Computed values

[r²SCAN] titanium mercury nitride Ti2Hg2N [P-3m1]: bulk modulus = 127 GPa
[r²SCAN] lithium magnesium aluminum telluride LiMg15Al2Te18 [P-1]: bulk modulus = 32 GPa
[r²SCAN] Th2Fe2I [P63/mmc]: bulk modulus = 58 GPa
[r²SCAN+U] barium titanium oxide Ba3TiO5 [P4/ncc]: bulk modulus = 56 GPa
[r²SCAN] zirconium lead oxide Zr4PbO2 [P6_3/mmc]: bulk modulus = 147 GPa
[r²SCAN] platinum gallium silicide Pt3Ga2Si4 [C2/m]: bulk modulus = 160 GPa
[r²SCAN+rVV10] TcAu7PbSb7F48 [P1]: bulk modulus = 24 GPa
[r²SCAN] Sc5As4Te [Immm]: bulk modulus = 86 GPa
[r²SCAN] orthorhombic LaTiO3 [Pnma]: bulk modulus = 172 GPa
[r²SCAN+rVV10] CsAg2VS4 [Ama2]: bulk modulus = 20 GPa
[r²SCAN] Zr2CN [P4/nmm]: bulk modulus = 245 GPa
[r²SCAN] tantalum tungsten carbide Ta5W2C5 [P4/nmm]: bulk modulus = 331 GPa
[r²SCAN] Al9ScRb2C2Se12 [P-4m2]: bulk modulus = 73 GPa
[r²SCAN] LiMgHf3N4 [R3m]: bulk modulus = 203 GPa
[r²SCAN+U+rVV10] MnSeO4 [R-3]: bulk modulus = 50 GPa
[r²SCAN] Cd2Sr2P2Se [R-3m]: bulk modulus = 54 GPa
[r²SCAN+rVV10] La4GaN5 [Cmc21]: bulk modulus = 97 GPa
[r²SCAN+U] lanthanum tungsten oxide La6W7O30 [R-3]: bulk modulus = 123 GPa
[r²SCAN+U] ScRhV2O8 [C2/m]: bulk modulus = 98 GPa
[r²SCAN] intermetallic NiPd3 [P4/mmm]: bulk modulus = 187 GPa
[r²SCAN] intermetallic ScPtAl [P-62m]: bulk modulus = 135 GPa
[r²SCAN] intermetallic Li9Mg8Ni2 [Cmmm]: bulk modulus = 29 GPa
[r²SCAN] lithium vanadium oxide Li4V2O7 [P2_12_12_1]: bulk modulus = 46 GPa
[r²SCAN] Zr3As [Cmcm]: bulk modulus = 119 GPa
[r²SCAN+U] magnesium nickel tantalum oxide Mg2Ni2Ta2O9 [P-3c1]: bulk modulus = 179 GPa
[r²SCAN] nickel silicide Ni7Si [P4_332]: bulk modulus = 222 GPa
[r²SCAN+rVV10] MgBe2Se3 [Imm2]: bulk modulus = 69 GPa
[r²SCAN] Ra2GeO4 [Pnma]: bulk modulus = 67 GPa
[r²SCAN+rVV10] platinum arsenide PtAs2 [Pbca]: bulk modulus = 153 GPa; vs measured: PtAs2 (cubic pyrite, Pa-3): bulk modulus = 224 GPa (powder, synchrotron X-ray diffraction in diamond anvil cell)
[r²SCAN] zirconium niobium silicide ZrNbSi [P4/nmm]: bulk modulus = 158 GPa
[r²SCAN] Hf6Pd4Pt3Ge4As3 [R3]: bulk modulus = 132 GPa
[r²SCAN+rVV10] calcium nickel phosphide Ca3NiP2 [Pnma]: bulk modulus = 61 GPa